First-principles data

Ti2Co3Al (R-3m), on the lattice of Sc2Co3Al by AM05 -> density of states within about 0.2 eV of the Fermi energy 1.006 states/eV per atom
Au2GaBS4 (No. 82) by DFT (r2SCAN) -> mass density 6.767 g cm⁻³, nearest-neighbor distance averaged over all atoms 2.128 Å, cell length a 5.483 Å, c 9.838 Å, mean distance between the gold site and the 4 closest atoms 2.510 Å
ScRuNiSn (No. 216) by hybrid DFT (HSE06) -> ΔEf -0.59 eV/atom
PdNiAuIn (No. 47), -3% equibiaxial strain in (001), other strain components zero by DFT (r2SCAN) -> lowest zone-center optical phonon frequency (negative if imaginary) 99.46 cm-1
Ti6Li2ZnSn3 (No. 12) by PET-OMat-S (machine-learned potential) -> bulk modulus B 91 GPa
In2BiSbS2 (No. 8), ε_[010] = -1%, uniaxial by HSE06+D3(BJ) -> calculated lowest direct band-gap energy E_dir 1.308 eV, strain-induced change in total energy 0.351 meV/atom, stress along the uniaxial loading direction (positive for tension) -0.414 GPa
CoO (No. 160) by PET-OMat-S (machine-learned potential) -> cell volume per atom 12.3 Å³ per atom; vs experiment: CoO (Fm-3m): volume = 9.65 Å³/atom (diffraction)
ScPtAl (No. 189) by DFT (r2SCAN) -> mass density 8.468 g cm⁻³, nearest-neighbor distance averaged over all atoms 2.675 Å, mean distance between the aluminum site and the 10 closest atoms 2.887 Å
Nb2VMo (No. 123) by DFT (r2SCAN) -> ρλ perpendicular to the c-axis 5.003 10⁻¹⁶ Ω m², ρ × λ parallel to the c axis 5.115 10⁻¹⁶ Ω m²
perovskite KTaO3, +3.6% shear deformation between [001] and [110] by hybrid DFT (HSE06) -> lowest zone-center optical phonon frequency (negative if imaginary) -62.93 cm-1
AcLaTl2Se3S (No. 6) by MACE-MPA-0 (machine-learned potential) -> bulk modulus B 28 GPa
Au2InPdSb2 (No. 160) by hybrid DFT (HSE06) -> ΔEf -0.12 eV/atom
ScAl2N3 (No. 119) by BEEF-vdW (remark: without LO-TO splitting) -> highest Γ-point phonon frequency 736 cm-1
La2Rh (No. 166) by DFT (r2SCAN) (remark: doubtful: it relaxed to a cell whose proportions differ from the given one's by over 8%) -> lowest zone-center optical phonon frequency (negative if imaginary) 63.11 cm-1
Cd2Sb2O7 (No. 12) by SevenNet-0 (machine-learned potential) -> cell volume per atom 16.4 Å³ per atom
CaZn4Se4Te (No. 44) by DFT (r2SCAN) -> ΔEf -0.98 eV/atom
NaAlS2 (No. 164) by DFT (LDA) -> average electron effective mass 0.46 m_0
CaIn2Te4 (No. 87) by mBEEF -> cell volume per atom 39.8 Å³ per atom
NbV3Se10 (No. 1) by hybrid DFT (HSE06) -> calculated energy band gap 0.00 eV
cubic Sr2Si, (001) plane strained biaxially by +1.6% by rSCAN -> calculated energy band gap 0.46 eV
Ca2Ti2SnSiO10 (C2) by DSH -> calculated lowest direct band-gap energy E_dir 5.861 eV
CaFeC (No. 129) by WC -> cell volume per atom 15.7 Å³ per atom
Ag4Pd2GaAl (No. 187) by optB86b-vdW -> cell volume per atom 17.2 Å³ per atom
orthorhombic NiSi (No. 62) by GFN1-xTB (tight binding) (remark: doubtful: it relaxed to a cell whose proportions differ from the given one's by over 8%; without LO-TO splitting) -> highest Γ-point phonon frequency 290 cm-1; vs experiment: NiSi (Pnma): highest zone-centre phonon = 398 cm⁻¹ (film, Raman scattering at room temperature)